Relaxed structures from a DFT study of C on Sb's site in Sb2S3 (Pnma)

They can include metastable forms and reference structures, such as a clean host or a free molecule. Learned potentials proposed many of the starting structures, and made any amorphous part.

A periodic cell (CS36Sb23, charge -1), relaxed in r2SCAN+rVV10 with forces of up to 0.17 eV/Å left:
60
Lattice="0 0 -11.2231 0 -11.4668 0 -11.522 0 0" pbc="T T T"
Sb -3.641 -10.255 -11.111
Sb -7.895 -10.246 -11.094
Sb -9.652 -6.97 -10.452
Sb -1.837 -6.982 -10.461
Sb -5.756 -6.917 -10.461
S -5.789 -1.459 -10.161
S -9.621 -1.436 -10.174
S -1.947 -1.434 -10.169
S -9.611 -9.182 -9.393
S -5.763 -9.159 -9.409
S -1.919 -9.189 -9.411
Sb -7.718 -2.58 -8.948
Sb -3.846 -2.577 -8.947
Sb -0.019 -2.537 -8.906
S -0.004 -6.254 -8.688
S -7.679 -6.236 -8.714
S -3.845 -6.234 -8.724
S -7.693 -0.573 -7.381
S -3.857 -0.57 -7.378
S -0.011 -0.534 -7.38
Sb -7.652 -8.28 -7.259
Sb -3.862 -8.267 -7.275
Sb -11.511 -8.304 -7.168
S -9.615 -3.469 -6.612
S -5.764 -3.477 -6.592
S -1.913 -3.463 -6.614
S -9.59 -7.173 -5.954
S -5.756 -7.206 -5.9
S -1.907 -7.197 -5.938
Sb -9.605 -1.197 -5.638
Sb -5.775 -1.205 -5.626
Sb -1.94 -1.19 -5.638
Sb -11.513 -4.562 -4.867
Sb -7.658 -4.6 -4.857
Sb -3.843 -4.588 -4.858
S -0.006 -9.956 -4.6
S -7.739 -10.143 -4.468
S -3.811 -10.138 -4.433
S -7.685 -2.319 -3.88
S -3.848 -2.31 -3.88
S -0.005 -2.303 -3.864
Sb -9.561 -8.832 -3.424
Sb -1.971 -8.816 -3.412
Sb -5.777 -9.085 -3.138
S -9.601 -5.208 -3.094
S -5.753 -5.218 -3.099
S -1.917 -5.197 -3.093
S -5.783 -11.02 -1.649
S -10.052 -10.653 -1.578
S -1.449 -10.644 -1.607
Sb -9.589 -3.191 -1.581
Sb -5.748 -3.182 -1.581
Sb -1.897 -3.181 -1.578
C -11.516 -9.888 -1.072
S -11.515 -8.118 -1.035
S -3.833 -8.054 -0.984
S -7.699 -8.04 -0.959
S -11.505 -4.302 -0.327
S -7.665 -4.307 -0.325
S -3.822 -4.296 -0.322

A periodic cell (CS36Sb23, charge +1), relaxed in r2SCAN+rVV10 with forces of up to 0.32 eV/Å left:
60
Lattice="0 0 -11.2231 0 -11.4668 0 -11.522 0 0" pbc="T T T"
Sb -7.46 -10.278 -11.144
Sb -3.495 -10.202 -11.087
Sb -5.743 -6.919 -10.577
Sb -9.56 -6.956 -10.315
Sb -1.957 -6.885 -10.346
S -9.651 -1.414 -10.187
S -5.836 -1.41 -10.183
S -1.99 -1.436 -10.161
S -5.725 -9.221 -9.515
S -1.87 -9.162 -9.407
S -9.612 -9.176 -9.267
Sb -7.747 -2.536 -8.95
Sb -3.882 -2.533 -8.911
Sb -0.028 -2.519 -8.917
S -7.668 -6.274 -8.693
S -3.842 -6.284 -8.679
S -0.015 -6.245 -8.583
Sb -11.378 -8.409 -7.358
S -7.715 -0.549 -7.358
S -3.883 -0.542 -7.361
S -0.031 -0.53 -7.369
Sb -7.629 -8.349 -7.245
Sb -3.885 -8.314 -7.145
S -9.632 -3.461 -6.613
S -5.781 -3.464 -6.575
S -1.952 -3.463 -6.619
S -9.543 -7.283 -5.934
S -5.75 -7.174 -5.904
S -1.973 -7.222 -5.876
Sb -9.621 -1.205 -5.629
Sb -5.795 -1.201 -5.605
Sb -1.949 -1.209 -5.628
Sb -11.517 -4.556 -4.852
Sb -3.863 -4.553 -4.852
Sb -7.674 -4.566 -4.846
S -0.053 -9.984 -4.633
S -3.86 -10.078 -4.487
S -7.742 -10.084 -4.44
S -7.708 -2.302 -3.86
S -0.032 -2.31 -3.855
S -3.865 -2.294 -3.837
Sb -1.957 -8.652 -3.701
Sb -9.637 -8.769 -3.504
Sb -5.79 -8.968 -3.196
S -9.616 -5.215 -3.099
S -5.781 -5.228 -3.09
S -1.926 -5.222 -3.094
S -5.734 -10.961 -1.685
S -10.066 -10.728 -1.687
Sb -5.774 -3.216 -1.572
Sb -1.916 -3.229 -1.555
S -1.427 -10.844 -1.503
Sb -9.619 -3.216 -1.534
C -0.004 -9.918 -1.289
S -0.023 -8.216 -1.073
S -7.682 -8.023 -0.93
S -3.793 -7.99 -0.943
S -11.516 -4.34 -0.29
S -7.687 -4.329 -0.284
S -3.854 -4.319 -0.287

A periodic cell (CS36Sb23, atomic moments summing to 0.5 μB), relaxed in r2SCAN+rVV10 with forces of up to 0.31 eV/Å left:
60
Lattice="0 0 -11.2231 0 -11.4668 0 -11.522 0 0" pbc="T T T"
Sb -7.785 -10.212 -11.093
Sb -3.689 -10.214 -11.11
Sb -5.756 -6.9 -10.517
Sb -1.901 -6.953 -10.391
Sb -9.605 -6.947 -10.387
S -9.623 -1.43 -10.178
S -5.791 -1.44 -10.175
S -1.953 -1.436 -10.177
S -5.759 -9.196 -9.5
S -9.596 -9.174 -9.369
S -1.918 -9.183 -9.385
Sb -7.718 -2.559 -8.947
Sb -3.849 -2.562 -8.945
Sb -0.017 -2.533 -8.918
S -7.67 -6.257 -8.702
S -3.843 -6.264 -8.697
S -0.006 -6.256 -8.628
S -7.692 -0.564 -7.373
S -3.858 -0.563 -7.374
S -0.014 -0.54 -7.377
Sb -11.502 -8.347 -7.229
Sb -7.644 -8.308 -7.237
Sb -3.859 -8.305 -7.228
S -9.609 -3.474 -6.616
S -5.763 -3.48 -6.583
S -1.921 -3.469 -6.616
S -1.925 -7.254 -5.914
S -9.566 -7.237 -5.929
S -5.749 -7.196 -5.9
Sb -9.61 -1.212 -5.64
Sb -5.774 -1.21 -5.619
Sb -1.938 -1.206 -5.641
Sb -11.514 -4.569 -4.857
Sb -7.655 -4.588 -4.852
Sb -3.846 -4.581 -4.858
S -0.021 -9.973 -4.62
S -7.736 -10.123 -4.45
S -3.829 -10.115 -4.442
S -7.687 -2.316 -3.87
S -3.847 -2.311 -3.868
S -0.007 -2.314 -3.864
Sb -9.601 -8.805 -3.468
Sb -1.953 -8.789 -3.469
Sb -5.78 -9.021 -3.181
S -9.602 -5.215 -3.096
S -5.753 -5.223 -3.095
S -1.913 -5.216 -3.095
S -5.774 -10.952 -1.638
S -10.049 -10.683 -1.612
S -1.472 -10.686 -1.618
Sb -9.598 -3.207 -1.566
Sb -5.75 -3.197 -1.579
Sb -1.899 -3.207 -1.568
C 0 -9.867 -1.197
S -0.001 -8.127 -1.044
S -3.828 -8.002 -0.967
S -7.694 -7.994 -0.946
S -11.505 -4.323 -0.311
S -7.664 -4.314 -0.309
S -3.828 -4.311 -0.307

A periodic cell (CS36Sb23, charge -1), relaxed in r2SCAN+rVV10 with forces of up to 0.18 eV/Å left:
60
Lattice="0 0 -11.2231 0 -11.4668 0 -11.522 0 0" pbc="T T T"
Sb -7.682 -10.327 -11.218
Sb -3.844 -10.339 -11.22
Sb -0.015 -10.342 -11.193
Sb -9.575 -6.998 -10.457
Sb -5.776 -6.969 -10.501
Sb -1.994 -7.015 -10.457
S -5.779 -1.468 -10.166
S -9.611 -1.487 -10.135
S -1.953 -1.482 -10.149
S -5.796 -9.247 -9.556
S -9.658 -9.264 -9.522
S -1.895 -9.264 -9.482
Sb -7.692 -2.577 -8.884
Sb -3.857 -2.567 -8.885
Sb -0.012 -2.595 -8.858
S -7.685 -6.323 -8.776
S -3.877 -6.333 -8.757
S -11.497 -6.191 -8.63
S -7.668 -0.551 -7.38
S -3.858 -0.548 -7.375
S -0.011 -0.53 -7.382
Sb -7.726 -8.305 -7.141
Sb -3.823 -8.321 -7.131
C -11.483 -6.849 -7.022
S -5.756 -3.471 -6.574
S -9.608 -3.418 -6.609
S -1.91 -3.438 -6.598
S -10.01 -7.002 -6.159
S -1.442 -7.011 -6.186
S -5.791 -7.189 -5.961
Sb -9.632 -1.151 -5.628
Sb -5.777 -1.179 -5.616
Sb -1.912 -1.158 -5.628
Sb -7.669 -4.57 -4.861
Sb -3.805 -4.574 -4.866
Sb -11.502 -4.531 -4.768
S -0.014 -10.05 -4.619
S -7.696 -10.015 -4.624
S -3.863 -10.024 -4.627
S -7.693 -2.31 -3.866
S -3.831 -2.32 -3.867
S -11.517 -2.236 -3.824
Sb -5.783 -8.954 -3.361
Sb -1.874 -9.012 -3.29
Sb -9.679 -9.009 -3.247
S -9.584 -5.231 -3.063
S -5.751 -5.208 -3.12
S -1.904 -5.226 -3.07
S -9.6 -11.019 -1.8
S -5.758 -10.954 -1.816
S -1.977 -11.005 -1.797
Sb -5.738 -3.204 -1.571
Sb -9.583 -3.218 -1.547
Sb -1.899 -3.215 -1.535
S -0.027 -8.145 -1.104
S -7.747 -8.07 -1.033
S -3.8 -8.051 -0.989
S -11.499 -4.316 -0.276
S -7.644 -4.313 -0.307
S -3.824 -4.329 -0.307

A periodic cell (CS36Sb23, charge -1, atomic moments summing to 1 μB), relaxed in r2SCAN+rVV10 with forces of up to 0.37 eV/Å left:
60
Lattice="0 0 -11.2231 0 -11.4668 0 -11.522 0 0" pbc="T T T"
Sb -7.711 -10.293 -11.186
Sb -3.858 -10.302 -11.196
Sb -0.012 -10.32 -11.168
Sb -1.961 -6.979 -10.486
Sb -5.779 -6.929 -10.462
Sb -9.586 -6.977 -10.441
S -9.612 -1.481 -10.157
S -5.777 -1.457 -10.18
S -1.943 -1.48 -10.155
S -9.67 -9.239 -9.493
S -1.864 -9.228 -9.496
S -5.778 -9.163 -9.428
Sb -7.683 -2.563 -8.899
Sb -3.859 -2.565 -8.898
Sb -0.011 -2.578 -8.86
S -3.789 -6.249 -8.761
S -7.737 -6.238 -8.748
S -0.03 -6.206 -8.574
S -7.677 -0.545 -7.384
S -3.861 -0.546 -7.386
S -0.005 -0.524 -7.383
Sb -3.688 -8.238 -7.194
Sb -7.753 -8.193 -7.11
C -0.039 -7.003 -7.048
S -5.757 -3.472 -6.599
S -9.601 -3.445 -6.629
S -1.922 -3.446 -6.636
S -10.114 -7.194 -6.123
S -1.494 -7.174 -6.123
S -5.702 -7.194 -6.005
Sb -9.624 -1.18 -5.634
Sb -5.774 -1.189 -5.622
Sb -1.918 -1.179 -5.645
Sb -7.682 -4.605 -4.887
Sb -3.823 -4.594 -4.889
Sb -11.506 -4.566 -4.805
S -7.683 -10.012 -4.63
S -3.841 -10.041 -4.647
S -0.014 -10.131 -4.515
S -11.518 -2.277 -3.855
S -7.689 -2.332 -3.875
S -3.828 -2.327 -3.878
Sb -5.763 -8.944 -3.418
Sb -1.891 -9.031 -3.266
Sb -9.684 -9.018 -3.242
S -9.595 -5.241 -3.099
S -5.751 -5.222 -3.139
S -1.905 -5.242 -3.098
S -9.545 -11.002 -1.753
S -5.771 -10.896 -1.779
S -2.009 -10.998 -1.746
Sb -9.578 -3.219 -1.567
Sb -5.738 -3.197 -1.621
Sb -1.895 -3.226 -1.566
S -0.008 -8.147 -1.126
S -7.721 -8.015 -0.957
S -3.828 -8.012 -0.954
S -11.494 -4.324 -0.299
S -7.643 -4.312 -0.336
S -3.826 -4.316 -0.333

A periodic cell (CS36Sb23, charge +1), relaxed in r2SCAN+rVV10 with forces of up to 0.19 eV/Å left:
60
Lattice="0 0 -11.2231 0 -11.4668 0 -11.522 0 0" pbc="T T T"
Sb -11.489 -10.326 -11.125
Sb -9.533 -7.002 -10.499
Sb -1.98 -6.992 -10.539
Sb -5.758 -6.838 -10.443
S -9.628 -1.455 -10.173
S -1.965 -1.455 -10.17
S -5.795 -1.436 -10.192
S -9.6 -9.241 -9.474
S -1.916 -9.219 -9.469
S -5.737 -9.071 -9.26
Sb -7.703 -2.521 -8.897
Sb -3.878 -2.524 -8.901
Sb -0.029 -2.533 -8.853
S -7.719 -6.202 -8.733
S -3.781 -6.194 -8.744
S -11.5 -6.334 -8.55
Sb -7.632 -8.306 -7.396
Sb -3.791 -8.294 -7.414
S -7.689 -0.505 -7.375
S -3.883 -0.508 -7.378
S -0.025 -0.49 -7.391
C -11.49 -7.079 -7.006
S -9.621 -3.423 -6.64
S -5.777 -3.441 -6.602
S -1.933 -3.422 -6.64
S -10.05 -7.352 -6.134
S -1.42 -7.324 -6.136
S -5.735 -7.283 -6.043
Sb -1.957 -1.163 -5.653
Sb -9.642 -1.167 -5.649
Sb -5.797 -1.175 -5.602
Sb -7.692 -4.57 -4.889
Sb -3.854 -4.563 -4.887
Sb -0.01 -4.534 -4.79
S -7.749 -9.958 -4.615
S -3.813 -9.97 -4.627
S -0.005 -10.177 -4.437
S -7.711 -2.32 -3.882
S -3.848 -2.314 -3.883
S -0.015 -2.272 -3.837
Sb -5.777 -8.907 -3.417
Sb -9.676 -8.99 -3.251
Sb -1.881 -9.013 -3.259
S -9.606 -5.254 -3.106
S -1.93 -5.25 -3.107
S -5.771 -5.217 -3.149
S -5.757 -10.884 -1.809
S -9.542 -10.991 -1.715
S -1.97 -10.99 -1.711
Sb -9.61 -3.254 -1.561
Sb -1.905 -3.254 -1.559
Sb -5.761 -3.219 -1.584
S -11.519 -8.118 -1.011
S -7.661 -8.008 -0.921
S -3.845 -8.008 -0.917
S -11.513 -4.35 -0.287
S -7.657 -4.332 -0.305
S -3.847 -4.339 -0.311
Sb -7.701 -10.341 -0.029
Sb -3.783 -10.343 -0.008

A periodic cell (CS36Sb23, atomic moments summing to 0.5 μB), relaxed in r2SCAN+rVV10 with forces of up to 0.30 eV/Å left:
60
Lattice="0 0 -11.2231 0 -11.4668 0 -11.522 0 0" pbc="T T T"
Sb -3.826 -10.317 -11.222
Sb -0.008 -10.325 -11.163
Sb -9.59 -6.976 -10.479
Sb -1.974 -6.981 -10.485
Sb -5.779 -6.91 -10.481
S -9.615 -1.463 -10.153
S -1.951 -1.46 -10.156
S -5.782 -1.442 -10.178
S -9.645 -9.23 -9.495
S -1.907 -9.227 -9.47
S -5.779 -9.147 -9.401
Sb -0.016 -2.556 -8.855
Sb -7.691 -2.539 -8.889
Sb -3.866 -2.537 -8.891
S -7.724 -6.252 -8.757
S -3.827 -6.257 -8.749
S -11.508 -6.22 -8.588
S -7.673 -0.523 -7.372
S -3.864 -0.522 -7.373
S -0.01 -0.508 -7.378
Sb -7.74 -8.311 -7.321
Sb -3.781 -8.314 -7.31
C -11.494 -6.974 -7.028
S -5.761 -3.453 -6.59
S -9.604 -3.422 -6.621
S -1.916 -3.43 -6.617
S -10.031 -7.187 -6.15
S -1.44 -7.171 -6.163
S -5.774 -7.274 -6.036
Sb -9.626 -1.16 -5.628
Sb -5.774 -1.179 -5.605
Sb -1.92 -1.159 -5.636
Sb -7.677 -4.575 -4.873
Sb -3.822 -4.573 -4.874
Sb -11.507 -4.538 -4.789
S -7.737 -9.983 -4.62
S -3.842 -9.992 -4.629
S -0.015 -10.12 -4.519
S -7.693 -2.318 -3.871
S -3.835 -2.319 -3.875
S 0 -2.26 -3.84
Sb -5.789 -8.92 -3.402
Sb -9.678 -9 -3.252
Sb -1.884 -9.006 -3.28
S -9.589 -5.238 -3.085
S -5.754 -5.213 -3.131
S -1.91 -5.233 -3.092
S -5.765 -10.9 -1.806
S -9.571 -10.994 -1.743
S -1.984 -10.985 -1.747
Sb -9.588 -3.23 -1.552
Sb -5.743 -3.208 -1.579
Sb -1.901 -3.233 -1.543
S -0.019 -8.121 -1.054
S -7.712 -8.022 -0.972
S -3.832 -8.014 -0.952
S -11.501 -4.329 -0.283
S -7.647 -4.317 -0.306
S -3.83 -4.329 -0.306
Sb -7.702 -10.311 -0.003

A periodic cell (CS36Sb23, charge -3), relaxed in r2SCAN+rVV10 with forces of up to 0.35 eV/Å left:
60
Lattice="0 0 -11.2231 0 -11.4668 0 -11.522 0 0" pbc="T T T"
Sb -0.303 -10.343 -11.171
Sb -3.274 -10.347 -11.014
Sb -2.125 -6.53 -10.596
Sb -9.617 -7.155 -10.36
S -1.98 -1.558 -10.385
Sb -5.85 -7.038 -10.333
S -5.827 -1.572 -10.229
S -9.601 -1.528 -10.216
S -9.684 -9.371 -9.471
S -5.65 -9.218 -9.271
Sb -7.724 -2.641 -8.87
Sb -3.88 -2.59 -8.905
Sb -0.029 -2.578 -8.93
S -7.785 -6.338 -8.679
S -3.889 -6.219 -8.682
S -1.309 -8.699 -8.494
S -11.438 -6.117 -8.217
C -0.953 -7.299 -7.587
S -3.795 -0.509 -7.555
S -0.115 -0.503 -7.564
S -7.701 -0.516 -7.525
Sb -3.893 -8.356 -7.267
Sb -7.771 -8.329 -6.996
S -9.723 -3.375 -6.817
S -5.693 -3.39 -6.823
S -1.94 -3.44 -6.637
S -1.799 -7.027 -6.116
S -5.755 -7.201 -5.97
Sb -5.82 -1.164 -5.73
Sb -9.579 -1.141 -5.743
Sb -1.927 -1.138 -5.727
S -9.328 -7.119 -5.61
Sb -7.807 -4.739 -4.96
Sb -0.079 -4.498 -4.92
Sb -3.977 -4.514 -4.834
S -7.65 -10.073 -4.672
S -3.843 -10.024 -4.632
S -11.52 -9.938 -4.607
S -7.736 -2.216 -4.249
S -11.519 -2.22 -3.973
S -3.93 -2.228 -3.971
Sb -5.757 -9.069 -3.334
Sb -9.595 -8.957 -3.33
Sb -1.842 -8.952 -3.215
S -1.943 -5.238 -3.233
S -5.945 -5.111 -3.173
S -9.505 -5.07 -3.144
S -9.475 -11.069 -1.888
S -1.979 -11.088 -1.887
S -5.804 -10.981 -1.805
Sb -1.828 -3.315 -1.455
Sb -9.203 -3.066 -1.497
Sb -6.17 -3.074 -1.443
S -0.084 -8.181 -1.141
S -7.718 -8.073 -0.872
S -3.656 -8.036 -0.8
S -11.505 -4.443 -0.358
Sb -7.749 -10.48 -0.184
S -3.557 -4.633 -0.242
S -7.726 -4.541 -0.126

A periodic cell (CS36Sb23, charge -2, atomic moments summing to 0.5 μB), relaxed in r2SCAN+rVV10 with forces of up to 0.30 eV/Å left:
60
Lattice="0 0 -11.2231 0 -11.4668 0 -11.522 0 0" pbc="T T T"
Sb -11.484 -10.306 -11.156
Sb -3.876 -10.311 -11.203
Sb -7.718 -10.29 -11.143
Sb -1.946 -6.966 -10.541
Sb -5.774 -6.929 -10.451
Sb -9.533 -6.99 -10.364
S -9.607 -1.462 -10.186
S -1.942 -1.496 -10.18
S -5.781 -1.44 -10.186
S -1.835 -9.218 -9.545
S -9.621 -9.249 -9.431
S -5.805 -9.173 -9.446
Sb -3.865 -2.56 -8.895
Sb -0.011 -2.554 -8.86
Sb -7.686 -2.529 -8.914
S -3.8 -6.34 -8.802
S -7.682 -6.093 -8.74
S -0.179 -6.2 -8.597
S -3.86 -0.55 -7.396
S -11.516 -0.515 -7.39
S -7.692 -0.546 -7.358
Sb -3.696 -8.42 -7.328
C -0.285 -6.99 -7.067
S -1.918 -3.416 -6.699
Sb -7.708 -7.644 -6.624
S -9.615 -3.464 -6.612
S -5.76 -3.48 -6.635
S -1.745 -7.2 -6.169
S -10.398 -7.048 -6.098
S -5.258 -7.178 -5.879
Sb -1.933 -1.157 -5.695
Sb -9.593 -1.21 -5.559
Sb -5.833 -1.244 -5.558
Sb -7.713 -4.767 -4.978
Sb -11.492 -4.568 -4.852
Sb -3.824 -4.586 -4.905
S -3.806 -10.101 -4.619
S -7.637 -9.918 -4.634
S -11.498 -10.106 -4.536
S -3.833 -2.305 -3.881
S -11.518 -2.271 -3.849
S -7.686 -2.222 -3.805
Sb -5.695 -8.959 -3.361
Sb -1.862 -9.05 -3.277
Sb -9.643 -8.995 -3.215
S -9.597 -5.293 -3.163
S -5.75 -5.28 -3.189
S -1.916 -5.286 -3.106
S -9.538 -10.995 -1.752
S -5.773 -10.924 -1.76
S -1.967 -10.993 -1.735
Sb -9.566 -3.223 -1.671
Sb -5.762 -3.231 -1.715
Sb -1.898 -3.284 -1.578
S -11.486 -8.13 -1.111
S -7.752 -8.024 -0.96
S -3.846 -8.031 -0.978
S -7.657 -4.303 -0.4
S -3.844 -4.348 -0.358
S -11.47 -4.344 -0.345

A periodic cell (CS36Sb23, charge +1), relaxed in r2SCAN+rVV10 with forces of up to 0.31 eV/Å left:
60
Lattice="0 0 -11.2231 0 -11.4668 0 -11.522 0 0" pbc="T T T"
Sb -7.579 -10.233 -11.129
Sb -3.602 -10.165 -11.085
Sb -5.758 -6.893 -10.554
Sb -9.558 -6.939 -10.318
Sb -1.959 -6.889 -10.317
S -9.645 -1.418 -10.194
S -5.823 -1.416 -10.186
S -1.975 -1.43 -10.179
S -5.717 -9.218 -9.526
S -1.899 -9.169 -9.398
S -9.612 -9.162 -9.287
Sb -7.74 -2.543 -8.958
Sb -3.871 -2.537 -8.936
Sb -0.027 -2.524 -8.936
S -7.654 -6.268 -8.679
S -3.839 -6.281 -8.651
S -0.029 -6.245 -8.568
S -7.711 -0.557 -7.367
S -3.871 -0.548 -7.367
S -0.024 -0.539 -7.376
Sb -11.426 -8.405 -7.337
Sb -7.622 -8.347 -7.223
Sb -3.866 -8.326 -7.149
S -9.622 -3.477 -6.617
S -5.776 -3.473 -6.585
S -1.941 -3.473 -6.621
S -9.549 -7.279 -5.933
S -1.955 -7.263 -5.855
S -5.742 -7.187 -5.893
Sb -9.619 -1.217 -5.645
Sb -5.785 -1.212 -5.617
Sb -1.944 -1.218 -5.639
Sb -11.518 -4.566 -4.862
Sb -7.668 -4.573 -4.854
Sb -3.851 -4.569 -4.854
S -0.029 -9.998 -4.628
S -7.736 -10.084 -4.464
S -3.849 -10.099 -4.433
S -7.698 -2.312 -3.859
S -3.859 -2.305 -3.853
S -0.024 -2.322 -3.856
Sb -1.936 -8.706 -3.619
Sb -9.626 -8.76 -3.538
Sb -5.786 -8.966 -3.193
S -9.612 -5.223 -3.103
S -5.769 -5.231 -3.093
S -1.924 -5.227 -3.097
S -5.795 -10.936 -1.656
S -10.034 -10.721 -1.653
Sb -9.614 -3.224 -1.552
Sb -5.765 -3.217 -1.582
Sb -1.913 -3.229 -1.557
S -1.414 -10.786 -1.536
C -11.497 -9.898 -1.276
S -11.512 -8.198 -1.049
S -3.809 -7.967 -0.958
S -7.696 -7.972 -0.909
S -11.516 -4.342 -0.298
S -7.675 -4.329 -0.292
S -3.846 -4.322 -0.285

A periodic cell (CS36Sb23, charge +1), relaxed in r2SCAN+rVV10 with forces of up to 0.23 eV/Å left:
60
Lattice="0 0 -11.2231 0 -11.4668 0 -11.522 0 0" pbc="T T T"
Sb -4.178 -10.32 -11.219
Sb -5.743 -6.983 -10.616
Sb -1.868 -6.689 -10.374
Sb -9.517 -6.862 -10.309
S -9.616 -1.424 -10.185
S -5.766 -1.427 -10.201
S -1.95 -1.419 -10.151
S -1.641 -9.26 -10.04
S -5.775 -9.197 -9.473
S -9.671 -9.124 -9.356
Sb -3.846 -2.559 -8.941
Sb -7.711 -2.525 -8.943
Sb -0.024 -2.531 -8.92
S -3.76 -6.323 -8.708
S -7.672 -6.245 -8.679
S -0.087 -6.196 -8.621
S -3.87 -0.565 -7.366
S -11.516 -0.535 -7.367
S -7.677 -0.546 -7.374
Sb -7.771 -8.369 -7.297
Sb -3.86 -8.337 -7.163
Sb -0.021 -8.32 -7.179
S -9.577 -3.471 -6.609
S -5.78 -3.489 -6.568
S -1.918 -3.47 -6.632
S -9.663 -7.25 -5.984
S -5.707 -7.233 -5.996
S -1.946 -7.193 -5.821
Sb -9.602 -1.206 -5.641
Sb -5.758 -1.208 -5.62
Sb -1.926 -1.218 -5.646
Sb -7.677 -4.586 -4.87
Sb -11.511 -4.56 -4.832
Sb -3.844 -4.559 -4.846
S -7.712 -10.047 -4.609
S -0.064 -10.023 -4.629
S -3.85 -10.079 -4.494
S -11.516 -2.296 -3.867
S -3.846 -2.296 -3.859
S -7.694 -2.354 -3.824
Sb -1.931 -8.737 -3.56
Sb -9.616 -9.065 -3.257
Sb -5.815 -8.937 -3.291
S -9.624 -5.251 -3.092
S -5.743 -5.255 -3.103
S -1.905 -5.181 -3.079
S -9.714 -11.013 -1.763
S -5.923 -10.958 -1.755
Sb -9.584 -3.214 -1.611
Sb -5.751 -3.235 -1.598
S -1.646 -10.581 -1.48
Sb -1.903 -3.181 -1.536
S -0.171 -8.057 -1.076
S -3.983 -8.045 -1.031
S -7.779 -8.018 -0.938
C -1.095 -9.331 -0.477
S -7.669 -4.311 -0.321
S -3.801 -4.322 -0.286
S -0.007 -4.288 -0.278
Sb -8.048 -10.358 -0.05

A periodic cell (CS36Sb23, atomic moments summing to 0.5 μB), relaxed in r2SCAN+rVV10 with forces of up to 0.40 eV/Å left:
60
Lattice="0 0 -11.2231 0 -11.4668 0 -11.522 0 0" pbc="T T T"
Sb -4.052 -10.305 -11.214
Sb -5.762 -6.983 -10.569
Sb -9.583 -6.943 -10.371
Sb -1.913 -6.656 -10.404
S -9.622 -1.458 -10.177
S -5.781 -1.462 -10.19
S -1.958 -1.453 -10.167
S -1.615 -9.27 -9.993
S -5.738 -9.191 -9.458
S -9.616 -9.168 -9.331
Sb -7.718 -2.571 -8.942
Sb -3.85 -2.581 -8.939
Sb -0.035 -2.558 -8.915
S -7.684 -6.258 -8.707
S -3.774 -6.29 -8.707
S -0.069 -6.226 -8.661
S -7.687 -0.57 -7.384
S -3.866 -0.576 -7.382
S -0.01 -0.552 -7.381
Sb -7.764 -8.365 -7.335
Sb -0.029 -8.315 -7.184
Sb -3.817 -8.3 -7.136
S -9.6 -3.476 -6.615
S -5.774 -3.494 -6.576
S -1.924 -3.481 -6.624
S -9.654 -7.262 -5.991
S -5.672 -7.231 -5.961
S -1.912 -7.169 -5.834
Sb -1.93 -1.218 -5.655
Sb -9.603 -1.211 -5.635
Sb -5.773 -1.21 -5.626
Sb -7.687 -4.594 -4.873
Sb -3.855 -4.573 -4.841
Sb 0 -4.573 -4.829
S -7.694 -10.057 -4.603
S -0.058 -10.049 -4.587
S -3.809 -10.079 -4.488
S -7.705 -2.338 -3.871
S -3.855 -2.301 -3.86
S 0 -2.303 -3.868
Sb -1.914 -8.796 -3.434
Sb -5.794 -8.956 -3.29
Sb -9.615 -9.086 -3.228
S -9.613 -5.243 -3.096
S -5.765 -5.239 -3.103
S -1.912 -5.19 -3.077
S -9.651 -11.043 -1.752
S -5.847 -10.975 -1.757
Sb -9.587 -3.209 -1.594
Sb -5.765 -3.215 -1.591
S -1.638 -10.597 -1.461
Sb -1.906 -3.18 -1.545
S -7.736 -8.053 -0.955
S -0.08 -8.106 -0.989
S -3.941 -8.039 -1.017
C -1.006 -9.406 -0.388
S -11.518 -4.3 -0.299
S -7.674 -4.321 -0.321
S -3.824 -4.32 -0.311
Sb -7.95 -10.384 -0.071

A periodic cell (CS36Sb23, charge +1), relaxed in r2SCAN+rVV10 with forces of up to 0.30 eV/Å left:
60
Lattice="0 0 -11.2231 0 -11.4668 0 -11.522 0 0" pbc="T T T"
Sb -7.751 -10.188 -11.094
Sb -3.732 -10.194 -11.1
Sb -5.763 -6.893 -10.563
Sb -9.57 -6.912 -10.327
Sb -1.952 -6.916 -10.317
S -9.618 -1.415 -10.185
S -5.787 -1.419 -10.183
S -1.956 -1.428 -10.189
S -5.76 -9.212 -9.519
S -9.598 -9.175 -9.379
S -1.916 -9.177 -9.375
Sb -7.713 -2.537 -8.948
Sb -3.845 -2.546 -8.946
Sb -0.015 -2.514 -8.929
S -7.68 -6.267 -8.683
S -3.837 -6.28 -8.665
S -0.003 -6.255 -8.571
S -7.69 -0.551 -7.364
S -3.852 -0.555 -7.368
S -0.013 -0.533 -7.374
Sb -11.508 -8.398 -7.279
Sb -7.632 -8.336 -7.216
Sb -3.875 -8.345 -7.196
S -9.608 -3.471 -6.619
S -5.759 -3.469 -6.582
S -1.918 -3.473 -6.615
S -9.564 -7.269 -5.905
S -1.931 -7.28 -5.892
S -5.753 -7.189 -5.926
Sb -9.607 -1.217 -5.637
Sb -5.772 -1.205 -5.613
Sb -1.937 -1.214 -5.64
Sb -11.513 -4.554 -4.853
Sb -7.658 -4.567 -4.85
Sb -3.844 -4.566 -4.855
S -0.027 -9.999 -4.64
S -3.84 -10.09 -4.461
S -7.732 -10.085 -4.449
S -7.686 -2.305 -3.86
S -3.843 -2.306 -3.856
S -0.004 -2.314 -3.845
Sb -9.621 -8.743 -3.574
Sb -1.94 -8.747 -3.577
Sb -5.772 -8.986 -3.157
S -9.595 -5.22 -3.098
S -5.754 -5.225 -3.095
S -1.912 -5.228 -3.098
S -5.761 -10.937 -1.639
S -1.459 -10.765 -1.591
S -10.065 -10.741 -1.632
Sb -9.604 -3.222 -1.552
Sb -5.749 -3.212 -1.57
Sb -1.896 -3.227 -1.557
C -0.001 -9.901 -1.294
S -0.007 -8.204 -1.067
S -3.827 -7.976 -0.955
S -7.696 -7.962 -0.943
S -11.503 -4.338 -0.297
S -7.658 -4.325 -0.289
S -3.832 -4.325 -0.288
